{"compound": "MgB2Cl8", "space_group": "P-3m1", "method": "PBE+D3(BJ)", "density [g/cm3]": 2.020, "average nearest-neighbour interatomic distance [angstrom]": 1.909, "cell parameter a [angstrom]": 6.441, "lattice parameter c [angstrom]": 7.542, "avg. 1NN shell distance (Cl site) [angstrom]": 1.863}
{"compound": "Zn5SSe3Te", "space_group": "Imm2", "method": "PBEsol", "electron effective mass m* [m_e]": 0.10}
{"compound": "ZrPd6Ge3Si3", "space_group": "P-6m2", "method": "PBE", "formation energy from the elements [eV/atom]": -0.38}
{"compound": "La2CuZrS6", "space_group": "Fm-3m", "method": "PBEsol", "formation energy from the elements [eV/atom]": -1.35}
{"compound": "CuZnCr4O8", "space_group": "I-4m2", "system": "(100) biaxial strain, ε = +2.4%", "method": "PBEsol", "lattice parameter c [angstrom]": 8.218, "density [g/cm3]": 5.387, "average nearest-neighbour interatomic distance [angstrom]": 1.966, "d_min(Zn–first shell) [angstrom]": 1.965, "d_max from Zn to its first coordination shell [angstrom]": 1.984}
{"compound": "Pd2RuPtSi8", "space_group": "Pmm2", "method": "PBE", "density [g/cm3]": 6.368, "average nearest-neighbour interatomic distance [angstrom]": 2.461, "cell parameter a [angstrom]": 4.067, "b lattice parameter [angstrom]": 5.753, "lattice parameter c [angstrom]": 8.176, "⟨dNN⟩ (Pd site, 8-fold coordination) [angstrom]": 2.506}
{"compound": "TaNbSe5", "space_group": "I4mm", "method": "LDA", "average volume per atom [Å^3/atom]": 38.3}
{"compound": "Mn4AsP3", "space_group": "P-6m2", "method": "MACE-MPA-0 (machine-learned potential)", "remark": "doubtful: it relaxed to a cell whose proportions differ from the given one's by over 8%", "modulus of rigidity (Hill average) [GPa]": 53.37, "VRH Young's modulus [GPa]": 128.0, "elastic tensor component C11 [GPa]": 89.58, "elastic tensor component C12 [GPa]": 34.61, "elastic tensor component C13 [GPa]": 90.95, "elastic tensor component C33 [GPa]": 199.1}
{"compound": "Mo2Te3S", "system": "two-dimensional crystal, +1.2% in-plane biaxial strain", "method": "HSE06@PBE", "calculated band-gap energy [eV]": 1.40}
{"compound": "CdCl2-type NiCl2", "space_group": "R-3m", "system": "-2% biaxial strain in the (0001) plane", "method": "HSE06", "net magnetization [μ_B/atom]": 0.67}
{"compound": "Mo5B6", "space_group": "Cmmm", "method": "PBE", "remark": "doubtful: it includes the strain energy of another functional's geometry", "formation energy from the elements [eV/atom]": -0.47}
{"compound": "Ir2Ni2SiGe3", "space_group": "Pm", "system": "external pressure of 16 GPa", "method": "PET-OMat-S (machine-learned potential)", "average volume per atom [Å^3/atom]": 13.3}
{"compound": "TiSiO4", "space_group": "F-43m", "method": "PBE", "electron effective mass m* [m_e]": 3.84}
{"compound": "rutile TiO2", "space_group": "P42/mnm", "system": "+1% biaxial strain in (001), no Poisson relaxation", "method": "GW (G₀W₀@PBEsol)", "calculated band-gap energy [eV]": 3.24, "observed": "unstrained TiO2 (rutile, P42/mnm): band gap 3.03 eV (bulk)"}
{"compound": "Pt2AgIn", "space_group": "P4/mmm", "method": "PBEsol", "elastic tensor component C13 [GPa]": 161.9, "elastic tensor component C33 [GPa]": 242.6, "elastic tensor component C44 [GPa]": 82.07, "direction-averaged ωp [eV]": 4.379, "intraband plasma energy for polarisation parallel to the basal plane [eV]": 3.907, "Drude ħω_p (c-axis component) [eV]": 5.196}
{"compound": "HgZn5S5Te", "space_group": "P3m1", "method": "PBE", "cell parameter a [angstrom]": 3.959, "lattice parameter c [angstrom]": 19.92, "density [g/cm3]": 5.008, "average nearest-neighbour interatomic distance [angstrom]": 2.408}
{"compound": "α-GeTe", "system": "(0001) biaxial strain, ε = +3%", "method": "PBE", "calculated band-gap energy [eV]": 0.68, "observed": "unstrained GeTe (R3m): optical gap 0.5 eV"}
{"compound": "1:2 ordered perovskite Ba3MgNb2O9", "method": "BLYP", "remark": "without LO-TO splitting", "highest-frequency Γ mode without LO–TO splitting [cm⁻¹]": 737, "observed": "highest zone-centre phonon 789 cm⁻¹ (Raman spectroscopy)"}
{"compound": "Pt5SnPb", "space_group": "P4/mmm", "method": "BLYP", "remark": "doubtful: it includes the strain energy of another functional's geometry", "formation energy from the elements [eV/atom]": -0.13}
{"compound": "PbSi5N8", "space_group": "Pm", "method": "GFN1-xTB (tight binding)", "remark": "doubtful", "harmonic average of the effective mass of holes over crystal directions [m_e]": 2.049}
{"compound": "pyrite-type PtP2", "system": "(001) biaxial strain, ε = +3%", "method": "PBEsol", "electron effective mass m* [m_e]": 0.20}
{"compound": "Pd3Sn", "space_group": "P-6m2", "system": "(0001) biaxial strain, ε = -1.2%", "method": "LDA", "cell parameter a [angstrom]": 2.968, "lattice parameter c [angstrom]": 8.393, "density [g/cm3]": 11.36, "average nearest-neighbour interatomic distance [angstrom]": 2.692, "d_min(Pd–first shell) [angstrom]": 2.676, "d_max from Pd to its first coordination shell [angstrom]": 2.968}
{"compound": "Cs4ZnCl6", "space_group": "Im-3m", "system": "ε_[001] = +3%, uniaxial", "method": "PBEsol", "calculated direct gap Eg,dir [eV]": 4.079}
{"compound": "CoNbS4", "system": "two-dimensional crystal, uniaxial strain of +1.5% parallel to the shortest primitive vector", "method": "r2SCAN", "ionization energy [eV]": 5.60}